Simulation summary

olivine Mn2GeO4
functional: r2SCAN+U
magnetization M: 0.0 μB per atom

LiCaSb (#62)
functional: r2SCAN+rVV10
E_f: -1.1 eV/atom

Ni3N (P6322)
functional: r²SCAN
average volume per atom: 10 A^3/atom

TaNiH3 (#63)
functional: the RPA on the volume (on r2SCAN's orbitals)
RPA equilibrium volume: 7.09 A^3/atom

Hf2InB (#194)
functional: the RPA on the volume (on r2SCAN's orbitals)
RPA equilibrium volume: 18.74 A^3/atom

2H-WTe2 (#194)
functional: HSE06, with r2SCAN's spin-orbit correction
calculated band gap Eg in the photovoltaic cell: 1.05 eV
expt.: WTe2 (1T' monolayer, Pmn21): band gap = 0.06 eV (monolayer, film, ARPES)

Ti2NiB2 (#127)
functional: r²SCAN
average volume per atom: 10 A^3/atom

Ru4Al3Ge (#47)
functional: r²SCAN
average volume per atom: 13 A^3/atom

chalcopyrite-type CuPN2
functional: DD-r2SCANH with spin-orbit coupling
calculated E_gap: 3.5 eV

Au2O3 (#43)
functional: r²SCAN
E_f: -0.1 eV/atom
expt.: formation enthalpy = -3 kcal/mol

Cr2Rh3 (#139), reaction: uptake_O2
functional: the RPA on a reaction (on r2SCAN's orbitals, with some energies from r2SCAN)
remark: from its rivals
−ΔE_RPA for O2 uptake: 7.66 eV per molecule

Fe2Co3Ge (P-3m1)
functional: r²SCAN
calculated density: 8.64 g/cm3
ΔE vs. competing phases: 2 meV/atom
cohesive energy of the solid: 4.77 eV/atom
DOS at the Fermi level: 0.21 per eV per atom

PmCu (#63)
functional: r²SCAN
average volume per atom: 23 A^3/atom

trigonal Ti2C (#166)
functional: r²SCAN
average volume per atom: 13 A^3/atom

TaAs (114) (#109)
functional: r²SCAN
surface energy σ: 2.1 J/m²

Bi4MnFe3O12 (#1)
functional: r2SCAN+U
E_f: -1.6 eV/atom